Computed values

compound, space group, system, lab value, theory, remark, ionization energy [eV]
(11-20)-oriented InBP2 surface, R3m, slab thickness = 3.6 Å, -, LDA, -, 5.55
1T-SnSe2, P-3m1, "two-dimensional crystal, 2-layer slab", -, LAK, -, 6.32
ordered InTe0.5Se0.5, Cm, "two-dimensional crystal, layer count 1", -, PBE+D3(BJ), doubtful, 5.60
(11-20)-oriented ordered In0.5Ga0.5N surface, P3m1, slab thickness = 10.1 Å, -, PBE+D4, -, 5.41
(11-20)-oriented ordered In0.5Al0.5Sb0.5As0.5 surface, P3m1, slab thickness = 10.9 Å, -, r2SCAN+D3(BJ)-ATM, -, 5.20
α-GeSe, Pnma, "sheet, 1 layer", "GeSe (orthorhombic layered, Pnma): ionisation energy = 5.48 eV (XPS)", rev-vdW-DF2, -, 4.68
(11-20)-oriented TlGaPAs surface, P3m1, slab thickness = 8.2 Å, -, PBEsol, -, 5.08
ordered GeSe0.5Te0.5, Pmc2_1, "two-dimensional crystal, 3-layer slab", -, optB88-vdW, "doubtful: the cells may differ in a second way, such as a distortion that only some of them made, so their differences needn't come from the stated change", 4.18
ScInN2, P4/mmm, "(110) surface, 9.1 Å film", -, HSE06, -, 4.26
(10-10)-oriented Na2MgPb surface, P6_3/mmc, slab thickness = 4.5 Å, -, LDA, -, 2.47
Al5PAs3Sb, R3m, "(11-20) surface, 8.1 Å film", -, PBE+D3(BJ), -, 5.15
wolframite-type ScTaO4, P2/c, "(001) surface, 10.3 Å film", -, RPBE, -, 6.41
Sb4SSeTe4, -, sheet, -, PBEsol, doubtful, 5.58
(11-20)-oriented wurtzite AlP surface, -, slab thickness = 7.8 Å, -, PBE+rVV10L, -, 5.88
(10-10)-oriented ordered Na0.75Li0.25I surface, R-3m, slab thickness = 3.9 Å, -, WC, -, 5.46
(1 0 0)-oriented delta-ZnCl2 surface, -, slab thickness = 6.4 Å, -, PBE, -, 7.40
(1 1 0)-oriented LiAsSe2 surface, C2/m, slab thickness = 5.4 Å, -, HSE06@PBE, -, 5.27
zinc-blende AlAs, F-43m, "(110) surface, 8.1 Å film", AlAs (F-43m): ionisation energy = 6 eV, HSE06@PBE, -, 5.79
(0 1 0)-oriented Ga3Sb2P surface, Imm2, slab thickness = 12.5 Å, -, PBE, -, 4.37
GeSi2N4, P21/m, "(010) surface, 7.5 Å film", -, PBE, -, 5.82
2H-MoTe2, -, "two-dimensional crystal, layer count 1", "MoTe2 (P63/mmc): ionisation energy = 4.9 eV ((0001) face, photoemission)", rev-vdW-DF2, -, 5.06
In2SeS, Pmn21, "(100) surface, 6.1 Å film", -, LDA, -, 5.42
beta-Si3N4, P63/m, "(0001) surface, 7.3 Å film", -, revPBE+D3, -, 5.65
ordered GaTe0.5Se0.5, R3m, "two-dimensional crystal, 3-layer slab", -, PW91, doubtful, 5.46
MgZnSe2, R3m, "(11-20) surface, 6.2 Å film", -, PBE, -, 5.85
BiSbSe2Te, R3m, "sheet, 3 layers", -, PBE+D3(BJ), -, 5.23
(0001)-oriented alpha-quartz SiO2 surface, P3_221, slab thickness = 14.7 Å, SiO2 (amorphous): ionisation energy = 9.4 eV, PBE, -, 8.40
Si2CGe, Cm, "(010) surface, 6.8 Å film", -, PBEsol, -, 5.03
(1 0 0)-oriented In2Te5 surface, I4/m, slab thickness = 12.0 Å, -, HSE06, -, 5.88
ZnSn3O4, -, two-dimensional crystal, -, PBE, doubtful, 5.32
(1 0 1)-oriented defect stannite ZnGa2S4 surface, -, slab thickness = 14.0 Å, -, HSE06@PBE, -, 7.08
β-GaSe, -, "two-dimensional crystal, 4-layer slab", GaSe (P-6m2): ionisation energy = 5.4 eV (ultraviolet photoemission in ultrahigh vacuum), PBE+D3(BJ), -, 5.22